{"compound": "GeSi5C6", "space_group": "P31m", "system": "ε_biax = +0.5% in the (10-10) plane", "method": "GGA-PBE", "mh* (harmonic average over directions) [m_e]": 0.645, "E(ε) − E(0) [meV/atom]": 0.658, "half-trace of the in-plane stress tensor (compression negative) [GPa]": 2.586}
{"compound": "Al3P2As", "space_group": "P3m1", "method": "PET-MAD-S 1.6 (machine-learned potential)", "softest optical mode frequency at q = 0 (negative if unstable) [cm^-1]": 79.43}
{"compound": "Zn2Na2O3", "space_group": "P43212", "system": "ε_biax = +2% in the (100) plane", "experiment": "unstrained Zn2Na2O3 (P21/c): volume 12.91 Å³/atom (diffraction)", "method": "r²SCAN", "volume [A^3/atom]": 12.9}
{"compound": "CoRh", "space_group": "Imma", "method": "GGA-PBE", "E_form [eV atom⁻¹]": 0.08}
{"compound": "Ta3Hf", "space_group": "Cmmm", "system": "ε_[001] = +3%, uniaxial", "method": "LAK", "calculated Eg [eV]": 0.00}
{"compound": "In2TeSe", "space_group": "R3m", "method": "PBE+D3(BJ)", "E_form [eV atom⁻¹]": -0.36}
{"compound": "RbO4Cl", "space_group": "F-43m", "system": "(001) in-plane biaxial strain of +2.4%, no out-of-plane cell relaxation", "method": "mBJ", "remark": "doubtful", "mh* (harmonic average over directions) [m_e]": 6.512}
{"compound": "Sc4CdZnSe8", "space_group": "C2", "method": "PET-MAD-S 1.6 (machine-learned potential)", "E_form [eV atom⁻¹]": -1.39}
{"compound": "CuSe (copper(II) selenide)", "space_group": "F-43m", "experiment": "CuSe (P63/mmc): volume 19.31 Å³/atom (diffraction)", "method": "DFT-LDA", "volume [A^3/atom]": 19.5}
{"compound": "AgCoGdB2", "space_group": "I-4m2", "method": "PET-OMat-S (machine-learned potential)", "volume [A^3/atom]": 13.0}
{"compound": "GeSn6C", "space_group": "Pm", "method": "SCAN", "electronic DOS in a window of about ±0.2 eV centered on the Fermi energy [states/eV per atom]": 0.229}
{"compound": "SbAl2NP2", "space_group": "I-4m2", "method": "PW91", "remark": "doubtful", "electronic DOS in a window of about ±0.2 eV centered on the Fermi energy [states/eV per atom]": 0.233}